Task: estimate the PBE result for a neutral vacant silicon site (Va_{Si}) (site 1 of 3) in trigonal ordered Ge1.5Si1.5C [P3m1, No. 156] (32-atom supercell, referenced to the pure elements).
Answer: ΔE_f 2.1 eV

Task: estimate the PBEsol+D3 result for the (11-20) surface of Hg2Zn3S4Se [R3m] (4.0 Å film) (remark: doubtful: it includes the strain energy of another functional's geometry).
Answer: surface energy γ 0.5 J/m²

Task: estimate the r2SCAN result for a neutral vacant carbon site (Va_{C}) (next to 3 Ti and 3 Zr) in trigonal ZrTi2C3 [P-3m1, No. 164] (supercell of 24 atoms).
Answer: average outward displacement of the defect's nearest neighbors 0.072 Å and maximum displacement of a host atom from its unrelaxed position 0.098 Å

Task: estimate the MACE-MPA-0 (machine-learned potential) result for monoclinic MgGeO3(100) surface [C2/m, No. 12] (film 6.2 angstroms in thickness).
Answer: surface energy γ 0.3 J/m²

Q: What does PET-OMat-S (machine-learned potential) give for cubic Li2RhGa(110) surface [F-43m, No. 216] (film 8.4 angstroms in thickness)?
A: The surface energy γ is 1.0 J/m².

Q: What does PBE give for a 2D sheet of BiIn2SbTe6 (remark: doubtful)?
A: The electron affinity is 5.1 eV.

Task: estimate the HSE06@PBE result for orthorhombic AgInS2(100) surface (film 10.5 angstroms in thickness).
Answer: calculated minimum direct band gap 1.865 eV
As measured, bulk AgInS2 (Pna21) has a band gap of 1.98 eV (300 K, polarized electroreflectance).

Task: estimate the PBEsol result for the (11-20) surface of AuSbTe2 [R3m] (8.3 Å film).
Answer: surface energy γ 0.5 J/m²

Q: What does PBE give for rhombohedral PbCdSeTe(11-20) surface [R3m, No. 160] (film 4.4 angstroms in thickness)?
A: The average nearest-neighbor distance is 2.706 Å, the height difference between the highest and lowest nuclei in the film is 2.776 Å and the minimum nearest-neighbour distance is 2.602 Å.

Task: estimate the LDA result for a neutral vacant silicon site (Va_{Si}) (next to 3 Ge and 1 Si) in trigonal ordered Ge0.25Si0.75 [P3m1, No. 156] (Si-rich chemical potentials, 36 atoms per supercell, biaxial ε_∥ = -1.5% in (0001)) (remark: doubtful: it includes the strain energy of another functional's geometry).
Answer: ΔE_f 2.8 eV

Task: estimate the r2SCAN result for α-AuTi3(111) surface (film 7.0 angstroms in thickness).
Answer: DOS within ~0.2 eV of E_F 1.315 states/eV per atom

Task: estimate the LDA result for a neutral vacant gallium site (Va_{Ga}) (next to 1 As and 3 P) in orthorhombic Ga3Al2P4As [Imm2, No. 44] (supercell of 30 atoms) (remark: doubtful).
Answer: total spin magnetic moment of the cell 1.022 Bohr magnetons